Simulation summary

silver tantalum telluride (AgTa₂Te₄) (C2/m) / r2SCAN / V/N 25.7 Å^3/atom
zirconium boride (Zr₂B) (R3̄m) / r2SCAN / V/N 17.0 Å^3/atom
β-FeSi₂ / r2SCAN+rVV10 / V/N 12.2 Å^3/atom; vs measured: volume = 12.54 Å³/atom (diffraction)
Ti3ON (C2/m) / r2SCAN / V/N 11.2 Å^3/atom
GeTe2 (P-3m1) / vdW-DF3-opt2 / V/N 27.6 Å^3/atom
ScF3 (Pm-3m) / r2SCAN+rVV10 / V/N 16.3 Å^3/atom; vs measured: volume = 16.15 Å³/atom (300 K, diffraction)
rock-salt ZrN (Fm-3m) / r2SCAN / V/N 12.1 Å^3/atom; vs measured: volume = 11.99 Å³/atom (diffraction)
barium uranium oxide (Ba₂UO₅) (C2/c) / r2SCAN / V/N 18.3 Å^3/atom
RbSnIO6 (P6322) / HSE06 / V/N 17.2 Å^3/atom
indium oxide (In₂O₃) (Pnma) / r2SCAN / V/N 11.9 Å^3/atom; vs measured: In2O3 (R-3c): volume = 12.61 Å³/atom (diffraction)
hcp Ho (P6₃/mmc) / r2SCAN / V/N 31.8 Å^3/atom; vs measured: volume = 31.12 Å³/atom (diffraction)
scandium copper silicide (ScCuSi) (Pnma) / r2SCAN / V/N 15.5 Å^3/atom
hafnium zirconium antimonide (Hf₂ZrSb) (Cmcm) / r2SCAN / V/N 22.5 Å^3/atom
potassium silver zirconium sulfide (KAgZrS₃) (P2₁/m) / r2SCAN / V/N 23.8 Å^3/atom
calcium platinum oxide (Ca₂PtO₄) (P6̄2m) / HSE06 / V/N 12.1 Å^3/atom
cadmium phosphide (Cd₇P₁₀) (Fdd2) / r2SCAN+rVV10 / V/N 21.5 Å^3/atom; vs measured: volume = 21.49 Å³/atom (diffraction)